Simulation summary

When HfCrN2 (P-6m2) is calculated with LAK, the D(E) averaged from about 0.2 eV below to about 0.2 eV above E_F is 0.259 states/eV per atom, the spin polarization near the Fermi level is 62.99 % and the highest spin magnetic moment among all atomic sites is 2.656 μB.
We ran WC on C49 HfSi2 and found that its D(E) averaged from about 0.2 eV below to about 0.2 eV above E_F is 0.258 states/eV per atom.
We ran DFT-PBEsol on orthorhombic NiWMo2 (Cmm2, #35) (under uniaxial strain of +1.6% in the [100] direction) and found that its D(E) averaged from about 0.2 eV below to about 0.2 eV above E_F is 0.794 states/eV per atom, its ⟨v_F⟩ is 4.598 10⁵ m/s, its E_strain is 2.008 meV/atom and its uniaxial stress σ (positive in tension) is 2.959 GPa.
When Fe2AsCl (P-6m2) is calculated with DFT-PBE, the D(E) averaged from about 0.2 eV below to about 0.2 eV above E_F is 0.920 states/eV per atom, the ⟨v_F⟩ is 2.014 10⁵ m/s, the spin polarization near the Fermi level is -46.35 % and the highest spin magnetic moment among all atomic sites is 1.831 μB.
When tetragonal Sc2ZnSn (P4/mmm, #123) is calculated with PW91+SOC, the D(E) averaged from about 0.2 eV below to about 0.2 eV above E_F is 0.580 states/eV per atom and the ⟨v_F⟩ is 3.078 10⁵ m/s.
When orthorhombic Ta3Al5 (Pmmm, #47) (ε_biax = +2% in the (001) plane, all other strains zero) is calculated with LAK, the D(E) averaged from about 0.2 eV below to about 0.2 eV above E_F is 0.462 states/eV per atom.
When orthorhombic ordered PdSn0.5Ge0.5 (Pmn21, #31) is calculated with TPSS, the D(E) averaged from about 0.2 eV below to about 0.2 eV above E_F is 0.251 states/eV per atom.
When hexagonal MnMo3P4 (P-6m2, #187) is calculated with DFT-PBEsol, the D(E) averaged from about 0.2 eV below to about 0.2 eV above E_F is 0.499 states/eV per atom, the spin polarization near the Fermi level is 0.66 % and the highest spin magnetic moment among all atomic sites is 0.630 μB.
When a two-dimensional (2D) nanosheet of ZrSnTe4 (in-plane ε_xx = ε_yy = -2%) is calculated with revPBE (remark: doubtful), the D(E) averaged from about 0.2 eV below to about 0.2 eV above E_F is 0.341 states/eV per atom.
When tetragonal GePb2 (I-4m2, #119) is calculated with DFT-PBEsol, the D(E) averaged from about 0.2 eV below to about 0.2 eV above E_F is 0.270 states/eV per atom.
We ran DFT-PBE on NbW2Re (P4mm) and found that its D(E) averaged from about 0.2 eV below to about 0.2 eV above E_F is 0.493 states/eV per atom.
Experiment gives Co (Fm-3m) a Young's modulus of 199.7 GPa (β (fcc), 298 K) and a C11 of 225 GPa (298 K). Experiment gives Co (P63/mmc) a shear modulus of 76.8 GPa (single crystal, Voigt-Reuss average of measured single-crystal constants). When cubic Co (Fm-3m, #225) is calculated with DFT-PBE, the D(E) averaged from about 0.2 eV below to about 0.2 eV above E_F is 1.175 states/eV per atom, the ⟨v_F⟩ is 3.742 10⁵ m/s, the spin polarization near the Fermi level is -73.58 %, the G_Hill is 102.7 GPa, the VRH Young's modulus is 265.2 GPa and the C11 is 293.8 GPa.
We ran SCAN on cubic PbNbO3 (Pm-3m, #221) and found that its D(E) averaged from about 0.2 eV below to about 0.2 eV above E_F is 0.394 states/eV per atom.
When tetragonal Hf2Ge2TeO (P4mm, #99) is calculated with DFT-PBEsol, the D(E) averaged from about 0.2 eV below to about 0.2 eV above E_F is 0.155 states/eV per atom.
When trigonal Sn2S2SeTe (P3m1, #156) (-1% biaxial strain parallel to (0001)) is calculated with DFT (LDA), the D(E) averaged from about 0.2 eV below to about 0.2 eV above E_F is 0.243 states/eV per atom, the E_strain is 1.659 meV/atom and the average in-plane stress (tensile positive) is -1.095 GPa.
We ran DFT-PBEsol on In3Al2NSb4 (R3m) and found that its D(E) averaged from about 0.2 eV below to about 0.2 eV above E_F is 0.113 states/eV per atom.